Simulation summary

- Heusler MgNi2In: DFT (PBEsol) mass density 7.509 g cm⁻³, average nearest-neighbor distance 2.641 Å, cell length a 6.099 Å, mean bond length between the Ni site and its 8 nearest neighbours 2.641 Å [observed: a = 6.167 Å (Cu2MnAl type)]
- rock-salt LaS (space group Fm-3m): DFT (PBEsol) mass density 5.808 g cm⁻³, average nearest-neighbor distance 2.902 Å, cell length a 5.804 Å, mean bond length between the S site and its 6 nearest neighbours 2.902 Å [observed: density = 5660 kg/m³, or 5.66 g/cm³, a = 5.854 Å]
- orthorhombic ScB7N8 (space group Cmm2, No. 35): PBE+D3(BJ) mass density 2.683 g cm⁻³, average nearest-neighbor distance 1.484 Å, cell length a 5.321 Å, b 11.92 Å, unit-cell edge length c 4.542 Å, mean bond length between the Sc site and its 3 nearest neighbours 1.853 Å
- tetragonal intermetallic ZrPb3 (space group I4/mmm, No. 139): DFT (PBEsol) mass density 11.35 g cm⁻³, average nearest-neighbor distance 3.154 Å, cell length a 4.461 Å, unit-cell edge length c 10.48 Å, mean bond length between the Pb site and its 12 nearest neighbours 3.345 Å
- trigonal europium cadmium arsenide EuCd2As2 (space group P-3m1, No. 164): DFT (PBEsol) mass density 7.287 g cm⁻³, average nearest-neighbor distance 2.775 Å, cell length a 4.425 Å, unit-cell edge length c 7.078 Å, mean bond length between the Eu site and its 6 nearest neighbours 3.059 Å [observed: a = 4.44, c = 7.328 Å (trigonal CaAl2Si2-type, powder XRD)]
- trigonal silver nickel antimonide AgNiSb2 (space group P-3m1, No. 164): DFT (PBE) mass density 8.073 g cm⁻³, average nearest-neighbor distance 2.686 Å, cell length a 4.173 Å, unit-cell edge length c 5.594 Å, mean bond length between the Ag site and its 8 nearest neighbours 2.909 Å
- tetragonal yttrium silver copper chloride Y2AgCuCl8 (space group P-4, No. 81): DFT (PBEsol) mass density 3.363 g cm⁻³, average nearest-neighbor distance 2.434 Å, cell length a 6.253 Å, unit-cell edge length c 7.990 Å, mean bond length between the Y site and its 4 nearest neighbours 2.581 Å
- tetragonal lead tin titanium oxide Pb2SnTiO6 (space group P4/mmm, No. 123): DFT (PBEsol) mass density 8.786 g cm⁻³, average nearest-neighbor distance 2.130 Å, cell length a 4.009 Å, unit-cell edge length c 7.962 Å, mean bond length between the Sn site and its 6 nearest neighbours 2.025 Å
- monoclinic ScInTe2Se (space group P2/m, No. 10): DFT (PBEsol) mass density 6.178 g cm⁻³, average nearest-neighbor distance 2.828 Å, cell length a 3.802 Å, b 3.781 Å, unit-cell edge length c 9.333 Å, β angle of the conventional unit cell 98.29 °
- trigonal K2As2SnS6 (space group P-3, No. 147): DFT (PBE) mass density 3.033 g cm⁻³, average nearest-neighbor distance 2.490 Å, cell length a 6.783 Å, unit-cell edge length c 7.406 Å, mean bond length between the K site and its 7 nearest neighbours 3.359 Å [observed: a = 6.717, c = 7.204 Å (293 K, diffraction); K2As2SnS6 (phase not stated): density = 3.18 g/cm³ (calculated from X-ray cell)]
- hexagonal CuS (cupric sulfide) (space group P6_3mc, No. 186): DFT (PBEsol) mass density 4.679 g cm⁻³, average nearest-neighbor distance 2.220 Å, cell length a 3.553 Å, unit-cell edge length c 6.207 Å, mean bond length between the Cu site and its 4 nearest neighbours 2.230 Å [observed: CuS (covellite, P63/mmc): density = 4.6 g/cm³]
- CuBiO2 (space group R-3m): DFT (PBE) mass density 9.282 g cm⁻³, average nearest-neighbor distance 2.379 Å, cell length a 3.572 Å, unit-cell edge length c 14.79 Å, mean bond length between the Cu site and its 6 nearest neighbours 2.355 Å
- tetragonal GeHf5N8 (space group I-4, No. 82): DFT (PBE) mass density 8.673 g cm⁻³, average nearest-neighbor distance 1.988 Å, cell length a 7.553 Å, unit-cell edge length c 7.231 Å, mean bond length between the Hf site and its 4 nearest neighbours 2.059 Å
- rhombohedral Ga7As6Sb (space group R3m, No. 160): DFT (PBEsol) mass density 5.347 g cm⁻³, average nearest-neighbor distance 2.460 Å, cell length a 4.052 Å, unit-cell edge length c 69.42 Å, mean bond length between the Ga site and its 4 nearest neighbours 2.481 Å
- rhombohedral CsAsF6 (caesium hexafluoroarsenate) (space group R-3, No. 148): DFT (r2SCAN) mass density 3.937 g cm⁻³, average nearest-neighbor distance 1.915 Å, cell length a 7.708 Å, unit-cell edge length c 7.914 Å, mean bond length between the Cs site and its 12 nearest neighbours 3.198 Å [observed: a = 7.723 Å (single crystal, single-crystal X-ray diffraction)]
- orthorhombic BaSrTi2O6 (BST 50/50) (space group Amm2, No. 38): DFT (PBE) mass density 5.362 g cm⁻³, average nearest-neighbor distance 2.062 Å, cell length a 7.918 Å, b 5.692 Å, unit-cell edge length c 5.727 Å, mean bond length between the Sr site and its 5 nearest neighbours 2.699 Å